crystal  space group  case  functional  remark  result  measured
Li8AuCu  I4_1/a, #88  +1% biaxial strain parallel to (001), zero out-of-plane strain  LDA+SOC  -  near-Fermi-level density of states (DOS, window half-width ≈ 0.4 eV) 0.359 states/eV per atom; E_strained − E_unstrained 0.664 meV/atom; average of the two in-plane principal stresses (tension taken as positive) 0.664 GPa  -
lithium peroxide  P6_3/mmc, #194  initial structure: wurtzite  MS2  doubtful  ⟨v_F⟩ 1.931 10⁵ m/s  -
WSnS4  P-4m2, #115  fixed TiSnS4 cell  r²SCAN  -  near-Fermi-level density of states (DOS, window half-width ≈ 0.4 eV) 0.314 states/eV per atom  -
PtCoLaSi2  P4/nmm, #129  -  r²SCAN  -  isotropic aggregate V_S 2.701 km/s; elastic Debye temperature θ_D 347.7 K  -
LuSe5  Cmcm  -1.5% biaxial strain in the (010) plane  r2SCAN+D3(BJ)  -  near-Fermi-level density of states (DOS, window half-width ≈ 0.4 eV) 0.411 states/eV per atom; E_strained − E_unstrained 4.391 meV/atom; average of the two in-plane principal stresses (tension taken as positive) -1.855 GPa  -
PbIBr2  C2/m, #12  -  DFT-LDA  -  effective mass of electrons 0.61 m_e  -
NbIr2Al6  Fmmm  -  MACE-MPA-0 (machine-learned potential)  -  formation energy from the elements -0.5 eV atom⁻¹  -
ZnMg4S5  R3m, #160  ε = +1.5% along [11-20], all other strain components zero  HSE  -  avg. NN distance r_NN 2.424 angstrom; shortest S–neighbor distance in the first coordination shell 2.356 angstrom; maximum distance from S to its first-shell neighbors 2.460 angstrom  -
AlInNSb  P3m1, #156  -  GGA-PBEsol  doubtful  ⟨v_F⟩ 4.006 10⁵ m/s  -
MgScS2  R-3m  -  RPA@r2SCAN  -  formation energy from the elements -1.9 eV atom⁻¹  -
Zn2SnCdTe4  Aem2, #39  -  AM05  doubtful: it includes the strain energy of another functional's geometry  formation energy from the elements -0.2 eV atom⁻¹  -
AgIn4Ni  P4/mmm, #123  biaxially strained by +1% in the (001) plane  r²SCAN  -  near-Fermi-level density of states (DOS, window half-width ≈ 0.2 eV) 0.398 states/eV per atom  -
GaSr3  P4/mmm, #123  -  GGA-PBEsol  -  bulk modulus K 19 GPa  -
NbBaSb2  R-3m, #166  -  optB88-vdW  doubtful: it includes the strain energy of another functional's geometry  formation energy from the elements -0.4 eV atom⁻¹  -
PbMgK2I6  Fm-3m, #225  -  HSE  -  effective mass of electrons 0.26 m_e  -
Sr2CoPd3Ga4  P-4m2  -  MS-PBEl  -  near-Fermi-level density of states (DOS, window half-width ≈ 0.2 eV) 0.531 states/eV per atom; spin polarization near the Fermi level -4.41 %; largest local spin magnetic moment μ_spin 1.427 μB  -
AlRbSbH  P6_3mc, #186  -  GGA-PBEsol  doubtful  effective mass of electrons 0.37 m_e  -
LiMnN  Pmn21  -  HSE  -  calculated E_g 0.0 eV  -
SnCoFe2  F-43m, #216  -  PBEsol+DMFT  -  largest paramagnetic-state d-shell local moment at long times 2.527 μB; largest instantaneous d-electron local moment 2.732 μB  -
magnesium boron nitride  P4/mmm, #123  biaxially strained by -1% in the (001) plane  GGA-PBEsol  -  mean atomic volume 10 Å³/atom  unstrained Mg3BN3 (P63/mmc): volume = 12.46 Å³/atom (diffraction)
MnMg6As2  P-62m, #189  uniaxial [0001] strain of -0.75%  GGA-PBEsol  -  magnetization M 0.4 μ_B/atom  -
AlGa2N3  Cm, #8  44% unlike-species pairs, Cm ordering  r²SCAN  -  mean atomic volume 11 Å³/atom  -
1T-NbS2  P-3m1  -1% uniaxial strain along [11-20]  MVS  -  near-Fermi-level density of states (DOS, window half-width ≈ 0.2 eV) 0.581 states/eV per atom; ⟨v_F⟩ 4.620 10⁵ m/s  -
MgCd2Se3  Immm, #71  -  r²SCAN  -  formation energy from the elements -0.9 eV atom⁻¹  -